Simulation summary

In<sub>2</sub>AlAsSb<sub>2</sub> (space group P3m1, #156), Zn dopant on an In site (next to 1 As and 3 Sb), 1 in 8 / DFT (PBE) / lattice constant a 4.443 Å / lattice constant c 11.01 Å / mean distance from the doped site to its 4 nearest neighbours 2.610 Å / change in volume per atom -2.201 %
CoNiCuAl3 (space group Amm2), (010) surface, 6.1 Å film / vdW-DF-cx (remark: doubtful: it includes the strain energy of another functional's geometry) / surface energy 1.90 J/m2
α-AgGaO2 (space group R-3m), (11-20) surface, 4.5 Å film / DFT (r2SCAN) / mean distance to the nearest neighbour 1.921 Å / distance between the film's outermost nuclei 3.049 Å / shortest distance between two atoms 1.822 Å
AgCd, film with its surfaces parallel to the (11-20) planes, about 8 Å thick, with Au for the outermost Ag / DFT (PBE) / calculated band gap 0.00 eV
Li<sub>4</sub>ZnCdCl<sub>8</sub> (space group F-43m, #216) / PBE+D3 / formation energy -1.66 eV/atom
ordered Zn<sub>0.75</sub>Cd<sub>0.25</sub>O (space group P-43m, #215) / MACE-MPA-0+D3(BJ) (machine-learned potential) / volume 13.1 Å³/atom
ZrSiC<sub>2</sub> (space group R3m, #160) / HSE06@PBE / calculated smallest direct gap 1.835 eV
GaAl5N3As3 (space group P3m1), neutral N interstitial, 48-atom cell / r2SCAN+rVV10 / density of states within about 0.4 eV of the Fermi level 0.134 states/eV per atom
ordered InP<sub>0.5</sub>As<sub>0.5</sub> (space group R3m, #160), neutral In-on-P antisite, under +3% of biaxial strain in the (0001) plane ({111} on the underlying cubic axes), 28-atom cell / DFT (PBE) / mean outward shift of the defect site's first shell of neighbours 0.232 Å / largest shift of a host atom 0.454 Å
Sn2SiGeO8 (space group Immm) / MACE-MPA-0 (machine-learned potential) / volume 10.7 Å³/atom
Sc<sub>2</sub>Zn<sub>2</sub>InGaO<sub>8</sub> (space group Cm, #8) / MACE-MPA-0 (machine-learned potential) / volume 12.6 Å³/atom
KRbSn<sub>2</sub>O<sub>3</sub> (space group R-3m, #166) / DFT (PBE) / volume 23.7 Å³/atom
WSSe, Br dopant on a S site in a sheet, 1 in 12 / DFT (r2SCAN) (remark: doubtful) / work function 3.56 eV
Fe2CoPt (space group Cmcm), (001) surface, 8.1 Å film / DFT (r2SCAN) (remark: doubtful: it includes the strain energy of another functional's geometry) / surface energy 1.75 J/m2
TiNbC<sub>2</sub>(11-20) surface (space group R-3m, #166), 4.6 Å film / DFT (PBEsol) / mean distance to the nearest neighbour 2.130 Å / distance between the film's outermost nuclei 3.097 Å / shortest distance between two atoms 2.069 Å
CuInTe2 (space group I-42d), (110) surface, 4.5 Å film / DFT (PBE) / calculated smallest direct gap 0.924 eV; vs experiment: bulk CuInTe2 (I-42d): band gap 0.95 eV